K2ZnBr4 (P21): theory against experiment

### Volume
| source | value | notes |
|---|---|---|
| r2SCAN+rVV10 | 32.05 Å³/atom | calculated |
| measured | 32.63 Å³/atom | 144 K, diffraction |